DFT results

- AuInSn2 (P-6m2, hexagonal): PET-MAD-S 1.6 (machine-learned potential) formation energy per atom -0.02 eV atom⁻¹
- K3NaSe2 (P-4m2, tetragonal): LDA formation energy per atom -1.20 eV atom⁻¹
- theta-TaN: rev-vdW-DF2 DOS near EF (about ±0.4 eV) 0.052 states/eV per atom
- BaLa2Cl8 (C2/m, monoclinic): AM05 formation energy per atom -2.48 eV atom⁻¹
- CuGaSeTe (Cc), (010) surface, 8.2 Å film: PBE ionisation energy 4.94 eV
- Sr2HfTiO6 (I4/m, tetragonal): PBE0 (remark: doubtful: it includes the strain energy of another functional's geometry) energy relative to the composition-weighted average of SrTiO3 and SrHfO3 in their I4/mcm forms 7.790 meV per atom
- CaCl2 (110) surface (Fm-3m, cubic), 4.7 Å film: rev-vdW-DF2 ionisation energy 6.76 eV
- In2GaAs3 (P3m1, trigonal): HSE06 calculated Eg^dir 0.414 eV
- Cd3F2Br4 (I4/mmm, tetragonal): PET-MAD-S 1.6 (machine-learned potential) C44 1.81 GPa, isotropic Poisson ratio (VRH) 0.372
- Nb2MoCN2 (P-6m2): PBE calculated electronic band gap 0.00 eV
- 3R-WS2 (R3m), sheet, 2 layers: PBE (remark: doubtful) ionisation energy 5.06 eV [expt.: WS2 (R3m): ionisation energy 5.74 eV (film, 1 layer)]
- BaSrHfTiO6 (Pmmm, orthorhombic): MACE-MPA-0 (machine-learned potential) Debye temperature from elastic constants 530.4 K